{"compound": "Al1 Ga5 P1 Sb5", "space_group": "P3m1, no. 156", "system": "cell parameters taken from Ga5AlPAs5", "method": "HLE17", "density of states within about 0.4 eV of the Fermi level [states/eV per atom]": 0.032}
{"compound": "Nb4Mo3Pt intermetallic", "space_group": "Pmmm, no. 47", "method": "DFT (LDA)", "density of states within about 0.4 eV of the Fermi level [states/eV per atom]": 0.752}
{"compound": "BaCa3Pb8 intermetallic", "space_group": "R32, no. 155", "method": "r2SCAN+rVV10+SOC", "density of states within about 0.4 eV of the Fermi level [states/eV per atom]": 0.427}
{"compound": "iron monotelluride", "space_group": "P6_3/mmc, no. 194", "method": "DFT-PBEsol", "density of states within about 0.4 eV of the Fermi level [states/eV per atom]": 0.905, "spin polarisation near the Fermi level [%]": -19.64, "largest spin moment on one atom [μB]": 1.526, "experiment": "FeTe (P4/nmm): ordered moment = 2 μB (for Fe, approximate, slightly off-stoichiometric)"}
{"compound": "MgYAu2", "space_group": "P4/mmm", "method": "DFT (LDA)", "density of states within about 0.4 eV of the Fermi level [states/eV per atom]": 0.491}
{"compound": "Ni9Cu2Ag intermetallic", "space_group": "C2/m, no. 12", "method": "optB88-vdW", "density of states within about 0.4 eV of the Fermi level [states/eV per atom]": 1.316, "spin polarisation near the Fermi level [%]": -54.76, "largest spin moment on one atom [μB]": 0.622}
{"compound": "MoAl3", "space_group": "Fmmm", "method": "BLYP", "density of states within about 0.4 eV of the Fermi level [states/eV per atom]": 0.722}
{"compound": "BaSr3Ni4Si4", "space_group": "I4mm", "system": "+0.75% biaxial strain in the (100) plane", "method": "DFT-PBEsol", "density of states within about 0.4 eV of the Fermi level [states/eV per atom]": 0.693, "energy relative to the unstrained cell [meV/atom]": 0.469, "mean in-plane stress, positive in tension [GPa]": 0.443}
{"compound": "Sr2Pt3Cu", "space_group": "R-3m", "method": "DFT-HSE06", "density of states within about 0.4 eV of the Fermi level [states/eV per atom]": 0.370}
{"compound": "Mn3PtC (manganese platinum carbide)", "space_group": "P-4m2, no. 115", "method": "rev-vdW-DF2", "density of states within about 0.4 eV of the Fermi level [states/eV per atom]": 0.781, "largest spin moment on one atom [μB]": 2.399}
{"compound": "Ta9Sn2Pb", "space_group": "C2/m", "method": "SOGGA", "density of states within about 0.4 eV of the Fermi level [states/eV per atom]": 0.691}
{"compound": "Ba2NbSnO6 (barium niobium tin oxide)", "space_group": "Fm-3m, no. 225", "method": "BEEF-vdW", "density of states within about 0.4 eV of the Fermi level [states/eV per atom]": 0.167, "shear modulus (Hill average) [GPa]": 63.18, "Young's modulus (Hill average) [GPa]": 161.4, "highest zone-centre vibration of the computed cell [cm⁻¹]": 692.3, "Poisson's ratio (Hill average)": 0.277, "longitudinal speed of sound in a polycrystal [km/s]": 5.726}
{"compound": "TiCoPtAl intermetallic", "space_group": "F222, no. 22", "method": "DFT-PBEsol", "remark": "doubtful: the average over energy may be far from the value at the Fermi level itself, and can even change the other way", "density of states within about 0.4 eV of the Fermi level [states/eV per atom]": 0.661}
{"compound": "HfTaSi2O7", "space_group": "C2", "method": "DFT-r2SCAN", "density of states within about 0.4 eV of the Fermi level [states/eV per atom]": 0.251}
{"compound": "LaMn2Ge2 (lanthanum manganese germanide)", "space_group": "Fmmm, no. 69", "method": "MS-PBEl", "density of states within about 0.4 eV of the Fermi level [states/eV per atom]": 0.589, "spin polarisation near the Fermi level [%]": -48.06, "largest spin moment on one atom [μB]": 3.839, "experiment": "LaMn2Ge2 (I4/mmm): ordered moment = 3 μB (for Mn, 2 K, neutron diffraction)"}
{"compound": "BaPt2Au3", "space_group": "Cmmm", "method": "r2SCAN+D3(BJ)-ATM", "density of states within about 0.4 eV of the Fermi level [states/eV per atom]": 0.315, "energy of mixing from BaPt5 and BaAu5 in the P6/mmm structure [meV/atom]": -48.05}